Simulation summary

Compound, Symmetry, System, expt., Functional, Remark, Volume [Å3/atom]
CoPt3O6, Cmmm, under 8 GPa, -, LDA+U, not the ground state, 10.5
Hf2ZnN, P6_3/mmc, under 1.5 GPa, -, r2SCAN, -, 15.4
Ge2N2O, Cmc2_1, [010] axis strained uniaxially by +3%, unstrained Ge2N2O (Cmc21): volume 13.68 Å³/atom (diffraction), PBEsol, -, 14.1
monoclinic WP2, -, [100] axis strained uniaxially by +1.5%, unstrained WP2 (C2/m): volume 14.60 Å³/atom (diffraction), HSEsol, -, 14.3
CsBeAs, P6_3/mmc, -, -, vdW-DF3-opt1, -, 25.7
Cd3Zn3SeTe5, P3m1, [0001] axis strained uniaxially by +1%, -, r2SCAN, -, 31.0
BaWF6, Fm-3m, +2% uniaxial strain along [001], -, PBEsol, -, 23.5
GePb2, P3m1, -, -, r2SCAN, -, 35.2
Cd4Hg2STe5, P3m1, "biaxial ε∥ = -1%, (0001) plane", -, r2SCAN, -, 33.3
Sc2IrCu, Fm-3m, -, -, LDA, -, 15.8
Sn3SSe5, R3, -, -, r2SCAN+D3(BJ), -, 25.8
Ti2CuAg3, P-6m2, "biaxial ε∥ = +0.75%, (11-20) plane", -, vdW-DF-cx, -, 15.8
Ag2TeI6, R-3, -, -, PET-OMat-S+D3(BJ) (machine-learned potential), -, 34.4
Hf2InC, R-3m, -, -, r2SCAN+rVV10, -, 17.4
SiGe, P3m1, "biaxial ε∥ = +4.5%, (0001) plane", -, r2SCAN, -, 23.0
CuSnSb2, Cmmm, -, -, LDA, -, 23.4
Na4ZnAs2, R-3m, -2.4% biaxial strain in the (0001) plane, -, WC, -, 25.7
LaIr3B2, P6/mmm, -, volume 13.82 Å³/atom (diffraction), AM05+U, -, 13.6
B1 InN, -, -, InN (P63mc): volume 15.39 Å³/atom (diffraction), MACE-MPA-0 (machine-learned potential), -, 12.9
Ag3Cd2BiO6, C2/m, "biaxial ε∥ = -2%, (010) plane", -, MACE-MPA-0 (machine-learned potential), -, 16.3
Sr2Al3Ge, R-3m, -, -, PBEsol, -, 22.3
WNbCu3Al3, P4mm, -, -, HSE06, -, 14.3
AgCuGa2, I-4m2, -, -, LDA, -, 14.5
Ni3CuAl4, P4/mmm, -, -, HSE06, -, 12.1
Ca2SnTe3, Immm, [010] axis strained uniaxially by -2%, -, r2SCAN, -, 32.2
Rh4NiIrAl6, I4/mmm, -, -, HSE06, -, 13.0
chalcopyrite AgAlS2, -, -, volume 20.80 Å³/atom (diffraction), r2SCAN+D3(BJ)-ATM, -, 21.0
LaAgNiZn, R3m, -, -, PET-OMat-S (machine-learned potential), -, 20.6
Pb5S2Se3, R3m, -, -, r2SCAN, -, 36.6
Au10CoNi, I4/mmm, -, -, PBEsol, not the ground state, 16.0
Sc2V2O7, C2/m, -, -, SOGGA, -, 12.6
CuNiO2, C2/m, "biaxial ε∥ = -0.5%, (001) plane", -, N12, -, 9.2